DFT-r2SCAN gives trigonal ordered Cd0.5Zn0.5O (space group P3m1) (+0.5% uniaxial deformation along [1-100]) a volume of 14 Å³ per atom.
r2SCAN+D3(BJ) gives monoclinic C4H9N7 (space group P21/m) (external pressure of 6 GPa) a volume of 7 Å³ per atom. When C4H9N7 (P21/m) at ambient pressure is measured, the volume is 9.42 Å³/atom (273 K, diffraction).